With DFT-r2SCAN, we obtain for V₅S₄ (I4/m) an electronic density of states near the Fermi level (within about 0.2 eV) of 0.595 states/eV per atom.
Calculations on AuSnIn₂ (Pm) (on the lattice of AuAgIn2) with N12 yield a calculated electronic band gap of 0.00 eV.
With DFT-r2SCAN, we obtain for TlZrS2Cl (P21/m) an E_form of -1.57 eV atom⁻¹.
With SevenNet-l3i5 (machine-learned potential), we obtain for VAuAl (P6₃/mmc) (remark: not the ground state) a bulk modulus K of 157 GPa.
With PBEsol on HSE06 bands+SOC, we obtain for GaAlN₂ (P4/nmm) a directionally averaged electron mobility at 300 K of 529.1 cm² V⁻¹ s⁻¹, an electron mobility in the ab plane at 300 K of 562.9 cm² V⁻¹ s⁻¹, a c-axis electron mobility at 300 K of 461.4 cm² V⁻¹ s⁻¹, a p-type carrier mobility at 300 K (orientational average) of 130.1 cm² V⁻¹ s⁻¹, a 300 K ab-plane hole mobility μ_h of 119.9 cm² V⁻¹ s⁻¹ and a hole mobility along the c axis at 300 K of 150.4 cm² V⁻¹ s⁻¹. As measured, Al0.5Ga0.5N (alloy, P63mc) has an electron mobility of 74 cm²/(V s) (film, 4.4e+18 carriers per cm³, n-type, Si-In co-doped) and an electron mobility of 33.6 cm²/(V s) (film, doped, 1.4e+18 carriers per cm³, 295 K, Hall mobility, van der Pauw Hall effect). As measured, Al0.5Ga0.5N (alloy, wurtzite, P63mc) has a hole mobility of 2.7 cm²/(V s) (film, 2.2e+17 carriers per cm³, p-type, Mg-doped, on AlN/sapphire template).
Calculations on Zr2TiVN4 (I4/mmm) with DFT-PBEsol (remark: not the ground state; without LO-TO splitting) yield a highest Γ-point phonon frequency of 636 1/cm.
With MACE-MPA-0 (machine-learned potential), we obtain for AlInS₂ (R3̄m) an elastic stiffness coefficient c44 of 5.41 GPa, a Poisson's ratio from the Hill-averaged bulk and shear moduli of 0.365, a v_L (polycrystal) of 4.236 km s⁻¹, a polycrystalline shear wave velocity of 1.954 km s⁻¹ and a Debye temperature (elastic) of 236.8 K.
With DFT-PBEsol, we obtain for KNa4CuO2Se (P4/mmm) (+3% uniaxial strain along [001], other dimensions held) a wavenumber of the lowest-lying optical phonon at the Brillouin zone centre (negative if imaginary) of 68.62 1/cm, a mean high-frequency relative permittivity of 3.654 and a n_∞ (orientational average) of 1.912.
Calculations on Cs₂AuI (Cmcm) with DFT-PBEsol yield a hole effective mass m_h* harmonically averaged over directions of 0.523 mₑ, a Voigt–Reuss–Hill shear modulus of 5.36 GPa, a Hill Young's modulus E_H of 13.49 GPa, a Poisson's ratio from the Hill-averaged bulk and shear moduli of 0.258 and a v_L (polycrystal) of 1.774 km s⁻¹.
Calculations on Sr₃BaS₄ (Cmmm) with DFT-HSE06 yield a calculated electronic band gap of 3.32 eV.
Calculations on CaNb₂Ir₂ (I4/mmm) with MACE-MPA-0 (machine-learned potential) (remark: without LO-TO splitting) yield a highest Γ-point phonon frequency of 214 1/cm.
Calculations on Pt₅AlGa (P4/mmm) with r2SCAN+SOC yield an electronic density of states near the Fermi level (within about 0.2 eV) of 0.647 states/eV per atom.
Calculations on Mg₃HgS₄ (Cmmm) with PET-OMat-S (machine-learned potential) yield a bulk modulus K of 73 GPa.
With DFT-r2SCAN, we obtain for iron monophosphide (FeP) (I4₁md) a magnetic moment of 0.73 μ_B/atom.
Calculations on Cr2Fe (P-3m1) (at 2.5 GPa) with DFT-PBEsol (remark: without LO-TO splitting) yield a highest Γ-point phonon frequency of 298 1/cm.
Calculations on Co2N (Pnnm) (+0.8% biaxial strain in the (001) plane) with DFT-r2SCAN yield an average volume per atom of 9.0 Å³/atom. As measured, unstrained Co2N (Pnnm) has a volume of 9.52 Å³/atom (diffraction).
Calculations on Rb₂NaAgTiSe₄ (C222) with DFT-HSE06 (remark: doubtful: it includes the strain energy of another functional's geometry) yield an enthalpy of mixing ΔH_mix from the C222 end members Rb₂Ag₂TiSe₄ and Rb₂Na₂TiSe₄ of -7.665 meV per atom.
Calculations on BaYAgS₃ (Cmcm) with DFT-PBEsol yield a hole effective mass m_h* harmonically averaged over directions of 0.521 mₑ, a Voigt–Reuss–Hill shear modulus of 29.96 GPa, a Hill Young's modulus E_H of 76.48 GPa, a Poisson's ratio from the Hill-averaged bulk and shear moduli of 0.276 and a v_L (polycrystal) of 4.353 km s⁻¹.
Calculations on Au₂Si (Cmcm) with TM (remark: doubtful: it relaxed to a cell whose proportions differ from the given one's by over 8%) yield an average volume per atom of 18.3 Å³/atom.
Calculations on Zr₃SSeTe₄ (P3m1) (-2% biaxial strain in the (0001) plane) with r2SCAN+rVV10 yield an out-of-plane strain ε_⊥ for the (0001) orientation of 1.188 %.
With r2SCAN-L, we obtain for Nb₂PtPd (P4/mmm) an electronic density of states near the Fermi level (within about 0.2 eV) of 0.745 states/eV per atom.
With DFT-PBEsol, we obtain for SiO2 (I-42d) (+3% uniaxial strain along [110], other dimensions held) a wavenumber of the lowest-lying optical phonon at the Brillouin zone centre (negative if imaginary) of 110.6 1/cm, a mean high-frequency relative permittivity of 2.205 and a n_∞ (orientational average) of 1.485. As measured, unstrained SiO2 (amorphous) has an electronic permittivity of 2.13 (293 K, square of refractive index). As measured, unstrained SiO2 (quartz, P3121) has a refractive index of 1.553 (at 589.3 nm, 293 K).
Calculations on Ca₃Sr₃As₄P₂ (P6̄2m) with HISS yield a calculated electronic band gap of 0.80 eV.
Calculations on InGa₃AlN₅ (Imm2) with DFT-HSE06 yield a calculated electronic band gap of 2.42 eV.